Crystal	Symmetry	lab value	Theory	Remark	Result
CsPbF3	R-3	CsPbF3 (Pm-3m): density = 6 g/cm³	HSE06	-	calculated minimum vertical gap between the valence and conduction bands 5.52 eV; calculated fundamental gap including spin–orbit effects 5.33 eV; mass per unit volume 5.26 g/cc; formation energy ΔEcp relative to the most competing phases 7 meV/atom
PbBi5O7(NO3)4F	P1	-	HSE06	-	calculated minimum vertical gap between the valence and conduction bands 2.75 eV; calculated fundamental gap including spin–orbit effects 2.31 eV
ordered CoSb1.5As1.5	R-3	-	HSE06	-	calculated minimum vertical gap between the valence and conduction bands 0.71 eV
Li2Sr3B26	Cmmm	-	r2SCANh	-	calculated minimum vertical gap between the valence and conduction bands 0.98 eV; calculated fundamental gap including spin–orbit effects 0.90 eV; mass per unit volume 3.07 g/cc; formation energy ΔEcp relative to the most competing phases 44 meV/atom
Y6Ti17O43	F-43m	-	HSE06	-	calculated minimum vertical gap between the valence and conduction bands 3.38 eV
layered perovskite K2SrTa2O7	-	optical gap = 3.8 eV (roughly, at an unstated temperature, by diffuse reflectance, on a powder)	HSE06	-	calculated minimum vertical gap between the valence and conduction bands 4.10 eV; calculated fundamental gap including spin–orbit effects 3.61 eV
Ni5Ta4O15	P-3	-	HSE06	-	calculated minimum vertical gap between the valence and conduction bands 4.69 eV; mass per unit volume 8.11 g/cc; formation energy ΔEcp relative to the most competing phases 26 meV/atom
NiScO3	P21/c	-	r²SCAN	-	calculated minimum vertical gap between the valence and conduction bands 0.47 eV
V2O5	P42/m	V2O5 (Pmmn): smallest direct gap = 2.3 eV (powder, diffuse reflectance)	HSE06	-	calculated minimum vertical gap between the valence and conduction bands 2.81 eV
Rb4LiSn2VO7	R3m	-	HSE06	-	calculated minimum vertical gap between the valence and conduction bands 3.39 eV; calculated fundamental gap including spin–orbit effects 3.14 eV
Mg3Sc2Al8Te8S10	P-3m1	-	HSE06+D3	-	calculated minimum vertical gap between the valence and conduction bands 3.01 eV; calculated fundamental gap including spin–orbit effects 2.57 eV; mass per unit volume 3.77 g/cc; formation energy ΔEcp relative to the most competing phases 47 meV/atom
AgMgInTe3	C2221	-	HSE06	-	calculated minimum vertical gap between the valence and conduction bands 1.64 eV; calculated fundamental gap including spin–orbit effects 1.38 eV
ordered Ge0.25Si0.75	P-3m1	-	HSE06	-	calculated minimum vertical gap between the valence and conduction bands 1.40 eV; calculated fundamental gap including spin–orbit effects 0.48 eV
Be2Si2SbAs3	P1	-	HSE06	-	calculated minimum vertical gap between the valence and conduction bands 1.48 eV; calculated fundamental gap including spin–orbit effects 1.32 eV
La3InS6	P21212	-	HSE06	-	calculated minimum vertical gap between the valence and conduction bands 1.82 eV; calculated fundamental gap including spin–orbit effects 1.80 eV
Ti2WO7	P21/m	-	HSE06	-	calculated minimum vertical gap between the valence and conduction bands 3.59 eV; calculated fundamental gap including spin–orbit effects 2.96 eV
Ti2O3F2	Cmmm	-	HSE06	-	calculated minimum vertical gap between the valence and conduction bands 4.27 eV
CdGe2O5	P-1	-	HSE06	-	calculated minimum vertical gap between the valence and conduction bands 3.77 eV; calculated fundamental gap including spin–orbit effects 3.61 eV
ordered WTe0.5Se1.5	P3m1	-	HSE06	-	calculated minimum vertical gap between the valence and conduction bands 1.47 eV; calculated fundamental gap including spin–orbit effects 1.17 eV
Cs4Na3CaSbTe3	C2/m	-	HSE06+D3	-	calculated minimum vertical gap between the valence and conduction bands 2.32 eV; calculated fundamental gap including spin–orbit effects 2.19 eV; mass per unit volume 4.17 g/cc; formation energy ΔEcp relative to the most competing phases 15 meV/atom
CsNb3O6	Cm	-	HSE06	-	calculated minimum vertical gap between the valence and conduction bands 1.82 eV
C-type Nd2O3	-	Nd2O3 (C-form, Ia-3): optical gap = 4.0 eV (film, 298 K, UV absorption edge)	HSE06	4f levels left out	calculated minimum vertical gap between the valence and conduction bands 5.17 eV
BaSi2O2N2	Pbcn	BaSi2O2N2 (phase not stated): band gap = 6.6 eV	HSE06	-	calculated minimum vertical gap between the valence and conduction bands 4.43 eV; calculated fundamental gap including spin–orbit effects 4.44 eV
KYTiSnO6	P21/c	-	HSE06	-	calculated minimum vertical gap between the valence and conduction bands 4.08 eV
BaAl4O7	Pmn21	-	HSE06	-	calculated minimum vertical gap between the valence and conduction bands 6.26 eV
chalcopyrite In0.5Ga0.5As	-	In0.5Ga0.5As (alloy, F-43m): band gap = 0.72 eV (polycrystal, 300 K, direct, n = 5e16 to 2.5e18 cm-3, photoconductivity)	HSE06	-	calculated minimum vertical gap between the valence and conduction bands 0.86 eV
cubic CdO2	-	-	HSE06	-	calculated minimum vertical gap between the valence and conduction bands 3.08 eV; calculated fundamental gap including spin–orbit effects 3.06 eV; mass per unit volume 6.38 g/cc; formation energy ΔEcp relative to the most competing phases 177 meV/atom
ordered CsTe0.5Se1.5	P21/c	-	r2SCAN+rVV10	-	calculated minimum vertical gap between the valence and conduction bands 2.01 eV
Na2Cu(SO4)2	P-1	-	r2SCAN+U+rVV10	-	calculated minimum vertical gap between the valence and conduction bands 2.76 eV
Mg3Al2Ge3As8	I-43m	-	GGA-PBEsol	-	calculated minimum vertical gap between the valence and conduction bands 0.36 eV
Na2Mg7Sn2As8	P-4m2	-	HSE06	-	calculated minimum vertical gap between the valence and conduction bands 0.95 eV
CuSiAsS	R3m	-	HSE06	-	calculated minimum vertical gap between the valence and conduction bands 1.22 eV; calculated fundamental gap including spin–orbit effects 1.02 eV; mass per unit volume 4.28 g/cc; formation energy ΔEcp relative to the most competing phases -29 meV/atom